Calculated properties

orthorhombic Hf2NbAlC4 [Pmmm, orthorhombic] was studied in r2SCAN meta-GGA, where its V/N equals 11.6 Å^3/atom.

Within PBEsol on HSE06 bands with spin–orbit coupling, RbAgSe [P4/nmm] is found to have an orientation-averaged electron mobility at 300 K of 139.3 cm²/(V s), a basal-plane electron mobility at 300 K of 146.4 cm²/(V s) and a c-axis electron mobility at 300 K of 125.0 cm²/(V s).

Within HISS, tetragonal AgAuSn [I4mm, tetragonal] is found to have a calculated band gap E_g of 0.00 eV.

Within r2SCAN meta-GGA, monoclinic Ca3Sn2PbTe6 [C2/m, monoclinic] ((001) biaxial strain, ε = +0.5%) is found to have a frequency of the lowest Γ-point optical mode (negative values denote imaginary frequencies) of -41.96 1/cm.

Within r2SCAN meta-GGA, hexagonal V2InC [P63/mmc, hexagonal] is found to have a bulk resistivity at room temperature of 26.1 micro-ohm cm.

hexagonal RbCsSc2Te4 [P-6m2, hexagonal] was studied in PET-MAD-S 1.6 (machine-learned potential), where its frequency of the lowest Γ-point optical mode (negative values denote imaginary frequencies) equals 32.69 1/cm.

Within r2SCAN meta-GGA, Au7Zn [Fm-3m] is found to have a bulk resistivity at room temperature of 13.0 micro-ohm cm.

RuAu5 [Cmmm] was studied in DFT (PBEsol), where its V/N equals 16.4 Å^3/atom.

trigonal PbAu2ZnGa [P3m1, trigonal] was studied in PET-MAD-S 1.6 (machine-learned potential) (remark: doubtful: it relaxed to a cell whose proportions differ from the given one's by over 8%), where its V/N equals 21.9 Å^3/atom.

GaAl5P5As [Cm] (+2% biaxial strain in the (001) plane) was studied in r2SCAN meta-GGA, where its total energy per atom referenced to zero strain equals 9.586 meV atom⁻¹ and its average in-plane stress (σ_xx + σ_yy)/2 (tensile > 0) equals 3.595 GPa.

orthorhombic GaAlIn2SbAs3 [Pmm2, orthorhombic] was studied in HSE06 hybrid DFT (remark: doubtful), where its directionally averaged hole effective mass (harmonic mean) equals 0.121 m₀.

ferroelectric orthorhombic zirconia (+3.6% [001]/[010] shear strain) was studied in DFT-LDA, where its calculated direct gap E_g,dir equals 3.891 eV. In the lab, unstrained ZrO2 (monoclinic, P21/c) shows a smallest direct gap of 5.3 eV (electron energy loss spectroscopy).